Calculated properties

Within rev-vdW-DF2, PS3F (Pc) (+3.6% biaxial strain in the (100) plane) is found to have a calculated band gap of 1.89 eV.

Al4NP2As (P3m1) (on the lattice of Ga4NP2As) was studied in SCAN0, where its calculated band gap equals 1.37 eV.

Within HSE06, monoclinic MgCdZn4P4 (C2/m, monoclinic) is found to have a calculated band gap of 0.61 eV.

Experiment gives GdNbO4 (monoclinic fergusonite, C2/c) a band gap of 4.93 eV (powder, UV-vis diffuse reflectance). Within r2SCAN, scheelite GdNbO4 is found to have a calculated band gap of 4.31 eV.

trigonal Mg2ZnS2Te (P3m1, trigonal) was studied in HSE03, where its calculated band gap equals 0.00 eV.

D019 WCo3 (P63/mmc) (-1.2% biaxial strain in the (0001) plane) was studied in MS-PBEl, where its calculated band gap equals 0.00 eV.

Within HSE06, CaMg3Ge8O20 (Pm) is found to have a calculated band gap of 4.75 eV.

AuNiP (P4/nmm) (on the lattice of RhNiP) was studied in HSEsol, where its calculated band gap equals 0.00 eV.

Within HSE06, orthorhombic MgV2O5 (Cmcm, orthorhombic) is found to have a calculated band gap of 3.49 eV.

monoclinic In3NAsSb (Cm, monoclinic) was studied in HSE06, where its calculated band gap equals 0.00 eV.

Within HSE06, orthorhombic ZrPbTe4 (Cmc21, orthorhombic) (under 1.5 GPa pressure) is found to have a calculated band gap of 0.35 eV.

In the lab, unstrained TiO2 (brookite, Pbca) shows a band gap of 3.2 eV. Within HSE06, brookite TiO2 (Pbca) (+5.4% shear strain between [001] and [100]) is found to have a calculated band gap of 3.80 eV.

Within optB86b-vdW, triclinic C18H12AuS12 (P-1, triclinic) is found to have a calculated band gap of 0.00 eV.

orthorhombic HfZrNi8As4 (Cmmm, orthorhombic) (ε_biax = -1% in the (100) plane) was studied in r2SCAN, where its calculated band gap equals 0.00 eV.

Within PBEsol+DMFT, B2 RhFe (Pm-3m) is found to have a calculated band gap of 0.00 eV.

Within r2SCAN+D3(BJ), monoclinic Sb7PS12 (Pm, monoclinic) is found to have a calculated band gap of 0.84 eV.